(11-20)-oriented hexagonal intermetallic LaAgPb surface (No. 186), 9.7 Å thick film by PBEsol => computed band gap 0.0 eV
intermetallic La3IrNi2Zn3, film with its surfaces parallel to the (10-10) planes, slab thickness of about 12 Å, surface indexed in the ordered cell by HSE06 => computed band gap 0.0 eV
(100)-oriented tetragonal yttrium zinc rhodium germanide YZnRhGe2 surface (No. 119), 4.0 Å thick film by AM05 => computed band gap 0.0 eV
orthorhombic HfNAt (No. 59), two-dimensional (2D) nanosheet, 1-layer by SCAN+rVV10 => computed band gap 1.4 eV
Y3C2 (R-3m), (11-20) surface, 9.0 Å film by LDA => computed band gap 0.0 eV
(110)-oriented monoclinic Pd8Si2P surface (No. 12), 3.9 Å thick film by PBEsol => computed band gap 0.0 eV
(311)-oriented Cu3Au-type NbIr3 surface, 5.9 Å thick film by HSE06 => computed band gap 0.0 eV
monoclinic Bi2Sb4Se4Te5 (No. 8), two-dimensional (2D) nanosheet, 2-layer-thick film by HSE06+D3(BJ) => computed band gap 0.5 eV
(110)-oriented cubic intermetallic CsNa2Bi surface (No. 225), 5.7 Å thick film by HSE06 => computed band gap 0.4 eV
(110)-oriented tetragonal intermetallic NbRh2Al3 surface (No. 123), 4.2 Å thick film by PBEsol+DMFT => computed band gap 0.0 eV
monoclinic intermetallic Pd6ZnIn5 (No. 12) by HSE06 => computed band gap 0.0 eV
monoclinic Sb2SeTe2 (No. 10) by SCAN0 => computed band gap 0.9 eV [measured: Sb2SeTe2 (alloy, R-3m): band gap = 0.42 eV (98 K, FTIR)]
orthorhombic Na2LiSc6Nb3N12 (No. 42) by r2SCAN+D3(BJ) => computed band gap 1.2 eV
Ti2In5 (P4/mbm), (100) surface, 14.9 Å film by v2-sregTM => computed band gap 0.0 eV [measured: bulk Ti2In5 (P4/mbm): band gap = 0 eV (metallic, no gap)]
orthorhombic rubidium zirconium antimonide Rb2ZrSb2 (No. 72) by r2SCAN50 => computed band gap 2.7 eV
(110)-oriented tetragonal intermetallic Fe2Pt3Ni surface (No. 123), 7.6 Å thick film by HSEsol => computed band gap 0.0 eV
orthorhombic copper silver titanium telluride Cu3AgTiTe4 (No. 23) by HSE06 => computed band gap 1.6 eV
rhombohedral potassium indium bromide KInBr3 (No. 146) by LDA => computed band gap 1.6 eV
orthorhombic yttrium silver silicide YAgSi (No. 62) by v2-sregTM => computed band gap 0.0 eV
MnGe4Se5, film with its surfaces parallel to the (100) planes, ≈9-Å-thick layer by PBEsol => computed band gap 0.3 eV
(010)-oriented monoclinic La6GeTe3S2 surface (No. 12), 6.4 Å thick film by HSE06 => computed band gap 0.0 eV
(010)-oriented orthorhombic silver tin selenide Ag2SnSe3 surface (No. 36), 7.3 Å thick film by HSEsol => computed band gap 1.6 eV [measured: bulk Ag2SnSe3 (phase not stated): band gap = 0.81 eV (293 K, photoelectric measurements)]
orthorhombic intermetallic Rh2Pt (No. 62) by HSE12s => computed band gap 0.0 eV
(100)-oriented tetragonal Cs2IrFCl5 surface (No. 107), 10.7 Å thick film by HSE06 => computed band gap 1.1 eV